At the DFT-PBEsol level, MgHg4STe2Se2 (Pm, No. 6) shows a cell volume per atom of 30.0 Å³/atom. According to rev-vdW-DF2, a freestanding sheet of Hf3SSe2Te3 (R3, No. 146) (2-layer stack) has a density of electronic states g(E) within roughly 0.2 eV on either side of the Fermi level of 0.252 states/eV per atom. At the DFT (LDA) level, a Bi substitutional on Se in CdHgSe2 (I-42d, No. 122) (1 out of 16) shows a substitution energy E_sub of 1.73 eV. At the r2SCAN+SOC level, a neutral Hf-site vacancy (next to 6 Hf, 3 Nb and 3 Ti) in Hf2Ti3Nb3C4 (P3m1, No. 156) (48-atom simulation cell, with respect to the elemental phases) (remark: doubtful: it includes the strain energy of another functional's geometry) shows a defect formation enthalpy ΔH_f of 2.53 eV. According to HSE12s+SOC, the (11-20) surface of SrPtZn (P-6m2) (6.5 Å film) has an E_vac − E_F of 3.25 eV. According to r2SCAN+SOC, neutral Hf on the Ti site in HfTi2Zn3 (P4/mmm, No. 123) (24-atom supercell) has a calculated energy separation between the highest filled and lowest empty states of 0.000 eV. According to GAM, FePd3Cu (Cmcm, No. 63) has a calculated VBM–CBM gap of 0.00 eV. According to DFT-r2SCAN, PdAu2Sn6 (C2/m) has a shortest interatomic contact of 2.707 angstrom. At the DFT-r2SCAN level, a neutral Zn-site vacancy in YRhZn4 (F-43m, No. 216) (24-atom simulation cell, with respect to the elemental phases) (remark: doubtful) shows a defect formation enthalpy ΔH_f of 1.61 eV. According to r2SCAN+D3(BJ), As2Se3 (Pnma, No. 62) has a formation energy of -0.10 eV per atom. As measured, As2Se3 (P21/c) has a formation enthalpy of -86.11 kJ/mol (powder, 298.15 K, fluorine combustion calorimetry). According to DFT-HSE06, the (100) surface of SrNiSi3 (I4mm) (10.4 Å film) (remark: doubtful: it includes the strain energy of another functional's geometry) has a surface formation energy of 0.95 J m⁻². According to DFT-HSE06, a neutral Si interstitial in LaZnSi (P63/mmc, No. 194) (36-atom simulation cell, with respect to the elemental phases) (remark: doubtful: it includes the strain energy of another functional's geometry) has a defect formation enthalpy ΔH_f of 0.96 eV.